Calculated properties

| crystal | symmetry | system | theory | remark | result | measured |
|---|---|---|---|---|---|---|
| Zn<sub>3</sub>CdTe<sub>4</sub> | No. 215 | - | optB88-vdW | - | theoretical band-gap energy 0.9 eV | - |
| HfZrSiGeO<sub>8</sub> | No. 82 | - | PBE | - | D<sub>calc</sub> 6.654 g/cm3; mean nearest-neighbor separation 1.800 Å; lattice constant a 4.837 Å; lattice constant c 10.63 Å; Ge–neighbour distance averaged over the 4 closest atoms 1.786 Å; Si–neighbour distance averaged over the 4 closest atoms 1.674 Å | - |
| pyrite-type PtSb<sub>2</sub> | No. 205 | - | TPSS | - | density of states N(E) averaged over approximately E<sub>F</sub> ± 0.4 eV 0.189 states/eV per atom | - |
| Fe<sub>6</sub>GaBi | No. 187 | - | PBEsol | - | density of states N(E) averaged over approximately E<sub>F</sub> ± 0.4 eV 0.783 states/eV per atom; spin polarization near E<sub>F</sub> -18.22 %; largest local magnetic moment (spin contribution) 2.271 μB | - |
| TaVWSi6 | I4mm | (110) surface, 6.8 Å film | PBEsol | - | workfunction 4.3 eV | - |
| Sc<sub>3</sub>RuC<sub>4</sub> | No. 71 | - | PBEsol | - | volume 11 Å3/atom | volume 11.51 Å³/atom (293 K, diffraction) |
| ilmenite KSbO<sub>3</sub> | - | - | PBE | - | E<sub>form</sub> -1.6 eV atom⁻¹ | - |
| (010)-oriented CdHg<sub>2</sub>Te<sub>3</sub> surface | No. 44 | 13.8 Å thick film | HSE06+D3(BJ) | - | theoretical E<sub>g</sub> (direct) 1.256 eV | - |
| Hf<sub>3</sub>WC<sub>4</sub> | No. 166 | neutral point defect V<sub>W</sub>, supercell of 32 atoms | PBE | - | density of states N(E) averaged over approximately E<sub>F</sub> ± 0.4 eV 0.244 states/eV per atom | - |
| GeSi<sub>3</sub> | No. 6 | neutral point defect V<sub>Si</sub> (site 9 of 9), supercell of 24 atoms | SCAN | - | theoretical HOMO-LUMO gap 0.000 eV | - |
| CsCrAsPTe<sub>7</sub> | No. 1 | - | PBE | doubtful: the gap is so narrow that the bands may be inverted | CBM effective mass 0.35 m_e | - |
| Ca<sub>3</sub>Au | No. 62 | - | r²SCAN | - | volume 33 Å3/atom | volume 33.03 Å³/atom (diffraction) |